DFT results

Mg2Pb3S3Se2 [R-3m] was studied in TM, where its calculated smallest direct gap equals 0.968 eV.
Li2TiF6 [Fm-3m] was studied in PBEsol, where its calculated smallest direct gap equals 4.925 eV.
Within DSH, HfSnO4 [Pmmm] is found to have a calculated smallest direct gap of 5.032 eV.
Na2HgCl4 [Cmmm] was studied in HSE06, where its calculated smallest direct gap equals 3.788 eV.
2H-CuAlO2 [P63/mmc] ((11-20) biaxial strain, ε = +1%) was studied in HSE06, where its calculated smallest direct gap equals 3.947 eV.
Na2TlPBr6 [R-3] was studied in HSE06, where its calculated smallest direct gap equals 2.643 eV.
Cs2ThBr5I [I4mm] (uniaxially strained by +1.6% along [100]) was studied in HSE06, where its calculated smallest direct gap equals 4.845 eV, its energy relative to the unstrained cell equals 0.301 meV/atom and its uniaxial stress, positive in tension equals 0.124 GPa.
InAsO4 [I41/a] (using the BiAsO4 cell parameters) was studied in DD-r²SCANH, where its calculated smallest direct gap equals 2.912 eV.
Within B3LYP+SOC, chalcopyrite CdSiAs2 (under +4.5% shear between [110] and [001]) is found to have a calculated smallest direct gap of 1.142 eV, an energy relative to the unstrained cell of 7.477 meV/atom and a shear stress of 2.132 GPa. Measurements on unstrained CdSiAs2 (I-42d) find a band gap of 1.55 eV.
AgAlS2 [Pna21] (at 6 GPa) was studied in HSE06, where its calculated smallest direct gap equals 3.498 eV. In experiments on AgAlS2 (I-42d) at ambient pressure, the band gap is 3.13 eV (single crystal, room-temperature gap).
Within HSE06, KTl2TaO4 [Cm] ((001) biaxial strain, ε = -0.5%) is found to have a calculated smallest direct gap of 4.093 eV.
Within HSE06, MgCd2Se3 [Cmc21] ((001) biaxial strain, ε = -1%) is found to have a calculated smallest direct gap of 2.216 eV, an energy relative to the unstrained cell of 1.488 meV/atom and a mean in-plane stress, positive in tension of -0.854 GPa.
Ba3P2 [P-3m1] was studied in rev-vdW-DF2, where its calculated smallest direct gap equals 0.547 eV.
Within DD-r²SCANH, CsNaSeF6 [P312] ((0001) biaxial strain, ε = -1%) is found to have a calculated smallest direct gap of 8.668 eV.
Within PBEsol, BaCdBO3F [P-6] (using the BaZnBO3F cell parameters) is found to have a calculated smallest direct gap of 3.756 eV.
Within HSE06+D3(BJ), Al4Se3S3 [Cm] (under uniaxial strain of +1% in the [001] direction, other dimensions fixed) is found to have a calculated smallest direct gap of 2.388 eV, an energy relative to the unstrained cell of 0.874 meV/atom and a uniaxial stress, positive in tension of 1.354 GPa.
Within r²SCAN, Ag5H4F [R-3m] is found to have a calculated smallest direct gap of 0.411 eV.
Sr2TaNO3 [Cmcm] was studied in PBEsol, where its calculated smallest direct gap equals 0.979 eV.
Rb2PdH6 [Fm-3m] was studied in M11-L, where its calculated smallest direct gap equals 3.161 eV.
Within HSE06, AgAlO2 [P3m1] is found to have a calculated smallest direct gap of 3.438 eV.
ZnIn2SnN4 [I-4] (on the lattice of ZnGa2SnN4) was studied in AM05 (remark: doubtful: the gap is so narrow that the bands may be crossed or inverted), where its calculated smallest direct gap equals 0.086 eV.
Ga4Te3Se3 [P1] (at 8 GPa) was studied in HISS, where its calculated smallest direct gap equals 2.100 eV.
Within HISS, CaTa2O6 [C2/m] is found to have a calculated smallest direct gap of 6.691 eV.
β-NbNO ((010) biaxial strain, ε = +0.5%) was studied in r²SCAN+D3(BJ), where its calculated smallest direct gap equals 2.182 eV. Experimentally, NbNO (P21/c) has a band gap of 2.1 eV (film).
tetragonal SrTiO3 [I4/mcm] (+1.2% shear strain between [110] and [001]) was studied in r²SCAN, where its calculated smallest direct gap equals 2.301 eV. When unstrained SrTiO3 (perovskite, I4/mcm) is measured, the band gap is 3.26 eV (single crystal, 3 K, optical absorption).
Sr2CuInO3Se [P4/nmm] (using the Sr2CuInO3S cell parameters) was studied in HISS+SOC, where its calculated smallest direct gap equals 2.528 eV. As measured, unstrained Sr2CuInO3Se (P4/nmm) has a band gap of 1.88 eV (powder, diffuse reflectance).
Within HSE06, BaPbCdO2Br2 [Cm] is found to have a calculated smallest direct gap of 3.825 eV.
Pb2Mg2S3Se [Pmm2] was studied in TM, where its calculated smallest direct gap equals 0.795 eV.
Within HISS, In2ZnGeN4 [Pm] (on the lattice of In2ZnSnN4) is found to have a calculated smallest direct gap of 1.633 eV.
ScBiSb2Se2Te4 [Pm] (+1% biaxial strain in the (010) plane) was studied in GLLB-SC, where its calculated smallest direct gap equals 1.297 eV.
CuGaSe2 [I-42d] (using the CuInSe2 cell parameters) was studied in PBE0, where its calculated smallest direct gap equals 1.611 eV. In experiments on unstrained CuGaSe2 (chalcopyrite, I-42d), the band gap is 1.7 eV.
Within HSE06, SnSi3 [P-4m2] is found to have a calculated smallest direct gap of 1.064 eV.